NaLiCdO2 (space group P3m1)
functional: LDA (VWN)
calculated smallest direct gap: 0.928 eV

HP1-silicon disulfide, +2.4% strain applied along the [010] axis
functional: HSE06+D3
calculated energy band gap: 4.36 eV

Al5CoY (space group P4/mmm, #123), +2% strain applied along the [100] axis
functional: PBEsol
remark: without LO-TO splitting
top zone-centre optical mode: 389 1/cm

HfZrWC2 (space group R3m)
functional: HSEsol
calculated energy band gap: 0.00 eV

La4Ti3O12 (space group R-3), +2.4% biaxial strain in the (11-20) plane
functional: PBEsol
remark: without LO-TO splitting
top zone-centre optical mode: 724 1/cm

Cu2SiTeS2 (space group Cc, #9)
functional: PET-OMat-S (machine-learned potential)
Voigt–Reuss–Hill shear modulus: 28.36 GPa
E_VRH: 74.48 GPa
frequency of the highest optical mode at Γ in the computed cell: 469.3 1/cm
ΔE_mix vs. Imm2 Cu2SiS3 and Imm2 Cu2SiTe3: 57.95 meV per atom
Poisson's ratio (Hill): 0.313
longitudinal sound velocity v_l (polycrystalline): 4.707 km s⁻¹

SnBa3S4 (space group Pmm2, #25)
functional: r2SCAN+SOC
harmonic average of the effective mass of holes over crystal directions: 0.606 m₀

B4AsN3 (space group P-43m, #215)
functional: MACE-MPA-0+D3(BJ) (machine-learned potential)
ΔE_mix vs. F-43m BN and F-43m BAs: 768.7 meV per atom

Mg2TiAl (space group F222)
functional: r2SCAN
N(E) within ~0.4 eV of E_F: 0.750 states/eV per atom
spin polarisation in the vicinity of the Fermi level: 19.84 %
frequency of the highest optical mode at Γ in the computed cell: 305.1 1/cm
ΔE_mix vs. I4/mmm Ti3Al and I4/mmm Mg3Al: 113.6 meV per atom

AlFeRh2 (space group P4/mmm, #123)
functional: PBEsol
V/N: 13.1 A^3/atom

Al4CuIr3 (space group P4/mmm, #123)
functional: PET-OMAD-S (machine-learned potential)
V/N: 13.3 A^3/atom

Zn2MgSeTe2 (space group P3m1, #156)
functional: PBEsol+U
m_e*: 0.13 m₀

SnAu2Sb2 (space group C2/m, #12)
functional: AM05
N(E) within ~0.4 eV of E_F: 0.466 states/eV per atom

germanium(IV) sulfide (space group P4_2/nmc, #137)
functional: r2SCAN+D3(BJ)
unit-cell parameter a: 3.474 Å
c-axis length: 11.02 Å
ρ_calc: 3.413 g cm⁻³
average nearest-neighbour interatomic distance: 2.235 Å
mean bond length at the Ge site for 4-fold coordination: 2.235 Å
measured: a = 3.469, c = 10.975 Å (powder, Rietveld refinement); GeS2 (orthorhombic, Fdd2): density 2.94 g/cm³ (single crystal)

YRbS2 (space group R3m, #160)
functional: HSE06+BSE
E_b^exc of the direct-exciton ground state: 0.640 eV
lowest dipole-allowed exciton energy: 3.464 eV
real part of the complex refractive index at 589 nm with excitonic effects: 2.400

TaTiWSi6 (space group Fmm2)
functional: PBEsol
electrical resistivity at 300 K: 21.7 micro-ohm cm

Ag3Cu (space group P-6m2, #187)
functional: PBEsol
electrical resistivity at 300 K: 3.2 micro-ohm cm

Cu5Ni (space group P-6m2, #187)
functional: r2SCAN+rVV10
V/N: 11.1 A^3/atom

L12-ordered CuPt3
functional: PBEsol
N(E) within ~0.2 eV of E_F: 0.865 states/eV per atom
ħω_p (directional average): 6.495 eV
ρ × λ (directional average): 6.841 10⁻¹⁶ Ω m²
ΔE relative to Cmmm: 9.53 meV per atom

TiBa2OS3 (space group Immm, #71), constrained to the Ba2HfOS3 lattice
functional: r2SCAN
lowest optical phonon frequency at Γ (imaginary shown as negative): -515.0 1/cm

ordered Mg0.25Cd0.75O (space group Pmmm, #47)
functional: PBEsol
formation enthalpy: -1.46 eV per atom

AlZnMgSr (space group F-43m, #216), P = 1.5 GPa
functional: r2SCAN+D4
N(E) within ~0.2 eV of E_F: 0.301 states/eV per atom
average v_F: 9.364 10⁵ m/s

MgH4O2I2 (space group C2/m)
functional: OFR2
m_e*: 0.33 m₀

WBi6O12 (space group R-3, #148), +4.5% shear, axes [1-100] and [11-20]
functional: r2SCAN
remark: without LO-TO splitting
top zone-centre optical mode: 814 1/cm

TiK2TeO6 (space group Fm-3m, #225)
functional: SevenNet-0 (machine-learned potential)
remark: without LO-TO splitting
top zone-centre optical mode: 753 1/cm

NiZr3 (space group P4/mmm, #123)
functional: r2SCAN
calculated energy band gap: 0.00 eV

Zn3PdRh2 (space group P4/mmm, #123)
functional: r2SCAN
lowest optical phonon frequency at Γ (imaginary shown as negative): 104.8 1/cm

InWO4 (space group Cmmm, #65), biaxial ε_∥ = +2%, (001) plane
functional: LDA
N(E) within ~0.2 eV of E_F: 0.232 states/eV per atom
strain energy: 8.979 meV per atom
average in-plane stress (tensile positive): 6.324 GPa

NbBaP2O8 (space group C2/m, #12)
functional: SevenNet-0 (machine-learned potential)
remark: without LO-TO splitting
top zone-centre optical mode: 1062 1/cm

Al5Co4Nb (space group P4/mmm, #123)
functional: SCAN
N(E) within ~0.2 eV of E_F: 0.473 states/eV per atom

AlNiPdZr (space group F-43m, #216)
functional: r2SCAN
formation enthalpy: -0.69 eV per atom

PbSnGe3Si3 (space group Pm, #6), biaxial ε_∥ = +1.6%, (001) plane
functional: GAM
V/N: 27.1 A^3/atom